Crystal  Symmetry  System  Method  Remark  Result  experiment
MgZn4O5  P3m1  P3m1 order with 10% unlike pairs  PBEsol  -  calculated energy band gap 0.9 eV  Zn0.8Mg0.2O (alloy, wurtzite, P63mc): optical gap 3.75 eV (film, 300 K, nominal composition, Mg fraction 0.1725 by EDX, Tauc plot of absorption)
Sn3SiGe5C9  P31m  -  PBEsol  -  harmonic mean of the directional hole effective masses 0.371 m_0  -
Li6TeO6  R-3  -  PBEsol  doubtful  harmonic mean of the directional hole effective masses 6.343 m_0  -
Mn2SeTe  P-6m2  -  MACE-MPA-0 (machine-learned potential)  -  formation enthalpy -0.3 eV per atom  -
cubic HfO2  Fm-3m  -  HSE03  -  calculated energy band gap 5.2 eV  HfO2 (phase not stated): band gap 6.0 eV (gate oxide)
Ga2Al3BAs6  P3m1  [11-20]–[1-100] shear strain: +1.5%  MACE-MPA-0 (machine-learned potential)  -  E_strain 0.482 meV/atom; shear component of the stress tensor 0.463 GPa  -
double perovskite Cs2KInF6  -  [110]–[001] shear strain: +4.5%  HSE06@PBE  -  calculated energy band gap 7.6 eV  -
tetragonal BaFe2As2  I4/mmm  -  PET-OMAD-S (machine-learned potential)  -  atomic volume 19 Å³ per atom  volume 20.43 Å³/atom (293 K, diffraction)
Zr2W2C3  R3m  -  PBEsol  -  formation enthalpy -0.5 eV per atom  -
ordered CsCl0.5Br0.5  P4mm  -  PBEsol  -  conduction-band effective mass 0.33 m_0  -
FeTe  -  sheet  PBEsol  doubtful  net magnetic moment μ 0.9 μB per atom  -
NaCuTe  P4/nmm  -  PET-OMat-S (machine-learned potential)  -  formation enthalpy -0.5 eV per atom  -
AlPN2  P-6m2  -  vdW-DF-cx  doubtful  Fermi-surface average of vF 4.799 10⁵ m/s  -
ordered Ba0.5Sr0.5TiO3  Pm  -  HSEsol  -  calculated energy band gap 3.5 eV  Ba0.5Sr0.5TiO3 (alloy, Pm-3m): optical gap 3.2 eV (film, spin-coated at 8000 rpm on Si, annealed at 850 C, Tauc plot from reflectance)
ordered Ge0.5Si0.5O2  Cmmm  -  PBEsol  -  longest Si bond length in the first coordination shell 1.800 Å  -
ordered HgSe0.5Te0.5  P3m1  keeping the Cd2SeTe lattice  MACE-MPA-0 (machine-learned potential)  -  lowest zone-center optical phonon frequency (negative if imaginary) 24.49 1/cm  -
TmCoP2  P4/nmm  -  PBE  -  a 3.673 Å; unit-cell parameter c 9.337 Å  -
IrWO5  Amm2  +1% uniaxial strain along [010]  PBE  -  density of states within about 0.2 eV of the Fermi energy 0.245 states/eV per atom  -
Hg4PbSiP4  Amm2  at 3 GPa  PBEsol  doubtful  density of states within about 0.2 eV of the Fermi energy 0.344 states/eV per atom  -
Pd5PtGeSi2  Amm2  -  PBE  -  atomic volume 15 Å³ per atom  -
ordered W0.5Mo0.5  R-3m  at a pressure of 9 GPa  PBE  -  atomic volume 16 Å³ per atom  -
vacancy-ordered double perovskite Cs2SnI6  -  uniaxially strained by -2% along [111]  PBE  -  calculated energy band gap 0.2 eV  -
Ba3Al2TiO8  Cm  -  rSCAN  doubtful: it includes the strain energy of another functional's geometry  formation enthalpy -3.0 eV per atom  -
TiPtS2Se2  Pm  -  r2SCAN+D3(BJ)  -  atomic volume 20 Å³ per atom  -
ordered Sc0.5Ga0.5N  Cm  -  LDA  -  harmonic mean of the directional hole effective masses 0.520 m_0  -
wurtzite CuI  P63mc  -  r2SCAN  -  calculated lowest direct band-gap energy E_dir 1.645 eV  CuI (F-43m): band gap 2.95 eV
Mo2Rh3  P-3m1  at a pressure of 5 GPa  PBE  -  calculated energy band gap 0.0 eV  -
Ga2AlAs3  P3m1  uniaxially strained by +2% along [11-20], zero transverse strain  PBEsol  -  E_strain 3.624 meV/atom; axial stress under uniaxial loading (tensile positive) 2.535 GPa  -
ordered Ga1.5Al0.5O3  Cm  uniaxially strained by +2% along [001]  SevenNet-0+D3(BJ) (machine-learned potential)  -  atomic volume 10 Å³ per atom  -
MgAl3B8  Pmmm  +1.2% biaxial strain in the (001) plane  r2SCAN  -  atomic volume 9 Å³ per atom  -
zircon-type YAsO4  I41/amd  uniaxially strained by +1.6% along [100], zero transverse strain  PBE  -  ⟨dNN⟩ 1.824 Å; minimum distance from Y to its nearest neighbors 2.327 Å; longest Y bond length in the first coordination shell 2.432 Å  -
ordered Hf0.25Zr0.75N  Cmmm  (010)-plane biaxial strain: -0.8%  PET-OMat-S (machine-learned potential)  -  E_strain 2.751 meV/atom; direction-averaged in-plane stress σip (positive for tension) -4.671 GPa  -